With DFT (LDA), we obtain for ScSb3Se2Te4 in Pm, monoclinic a hole mass (harmonic mean over directions) of 0.133 m_e. With DFT (LDA), we obtain for the (110) surface of Mo2Co2Ni in I4/mmm (3.7 Å film) a net magnetic moment of 0.7 μB per atom. With MACE-MPA-0 (machine-learned potential), we obtain for AlIn2NP2 in Pm a shear modulus (Hill average) of 31.17 GPa, a Young's modulus (Hill average) of 82.67 GPa, a highest zone-centre vibration of the computed cell of 560.6 cm⁻¹, an energy of mixing from In3NP2 and Al3NP2 in the Pm structure of 44.58 meV/atom, a Poisson's ratio (Hill average) of 0.326 and a Vickers hardness (empirical estimate) of 4.707 GPa. Calculations on In2AlGaSSe3 in P3m1 with PBE+D3(BJ) yield a lattice constant a of 3.832 Å and a lattice constant c of 16.39 Å. With DFT (PBEsol), we obtain for ε-Cu3Sn in Pmmn a density of states within about 0.2 eV of the Fermi level of 0.264 states/eV per atom. Calculations on a neutral Sc-on-Al antisite in Sc3AlO6 in R3 (40-atom cell) with DFT (PBEsol) yield a mean outward shift of the defect site's first shell of neighbours of 0.120 Å and a largest shift of a host atom of 0.149 Å. With DFT (PBEsol), we obtain for Cu substituting for Hg in HgCr2S4 in I41/amd (1 in 4) a net spin moment of the cell of 22.96 μB and a largest spin moment on one atom of 2.596 μB. With DFT (LDA), we obtain for the rock-salt CaSe(110) surface (4.2 Å thick layer) a calculated band gap of 2.4 eV. In the lab, bulk CaSe (NaCl type, Fm-3m) shows a band gap of 3.85 eV (single crystal, 2 K, indirect, X conduction band to Gamma valence band). Calculations on the ordered Si0.5Ge0.5(001) surface in C2/m, monoclinic (20.1 Å film with H-terminated surfaces) with DFT (PBE) yield an ionization potential of 4.6 eV. With DFT (PBEsol), we obtain for Pb_In (site 3 of 3) in In5Ga2P7 in Cm, monoclinic (1 in every 10 substituted) a lattice constant a of 7.092 Å, a lattice constant b of 28.58 Å, a lattice constant c of 4.078 Å, a mean distance from the doped site to its 4 nearest neighbours of 2.690 Å and a change in volume per atom of 1.702 %. With DFT (PBEsol), we obtain for Ge_In in cubic InP in F-43m, cubic (1 in every 27 substituted) a lattice constant a of 5.874 Å, a mean distance from the doped site to its 4 nearest neighbours of 2.420 Å and a change in volume per atom of -0.214 %. Calculations on Ti3CN2 in P-3m1, trigonal with DFT (PBEsol) yield a density of states within about 0.2 eV of the Fermi level of 0.369 states/eV per atom. With DFT (PBE), we obtain for SrAu5 in P6/mmm a volume of 22 Å³ per atom. As measured, SrAu5 (P6/mmm) has a volume of 21.10 Å³/atom (diffraction). Calculations on the (11-20) surface of ZnHgTe2 in R3m (9.1 Å film) with r²SCAN+rVV10 yield an electron affinity of 4.1 eV. Calculations on the MgSiO3(100) surface in C2/m, monoclinic (12.6 Å thick layer) with MACE-MPA-0 (machine-learned potential) yield a surface energy of 0.2 J/m². With DFT (PBE), we obtain for a neutral P-on-Al antisite (next to 2 As and 2 P) in Al5P4As in Cm (30-atom cell, from the pure elements) (remark: doubtful: it includes the strain energy of another functional's geometry) a formation energy of 2.8 eV. With r²SCAN+D3(BJ)-ATM, we obtain for the (100) surface of TiIrO4 in Cmmm (12.7 Å film) a work function of 6.0 eV. With PET-OMat-S+D3(BJ) (machine-learned potential), we obtain for BiSb7Te12 in R3m, rhombohedral a transverse speed of sound in a polycrystal of 1.524 km/s and an elastic Debye temperature of 158.6 K. With revPBE, we obtain for neutral V_Sn in Ag6InSn in Pmm2, orthorhombic (relative to the pure elements, supercell of 32 atoms) (remark: doubtful: it includes the strain energy of another functional's geometry) a formation energy of -0.7 eV. With DFT (PBEsol), we obtain for the (110) surface of PdNiGeSi in Pmm2 (9.3 Å film) a work function of 4.8 eV. With DFT (r2SCAN), we obtain for a sheet of YNbSe4 in P2/m (1 layer) a work function of 5.9 eV. With HSEsol, we obtain for a sheet of Bi3SbAs2Se3Te6 (remark: doubtful) an ionization potential of 5.9 eV. Calculations on the GaAlPSb(11-20) surface in R3m, rhombohedral (8.2 Å thick layer) with DFT (PBEsol) yield an electron affinity of 4.2 eV. With DFT (r2SCAN), we obtain for the Sc2InN3(110) surface in I4/mmm, tetragonal (6.7 Å thick layer) an ionization potential of 4.1 eV.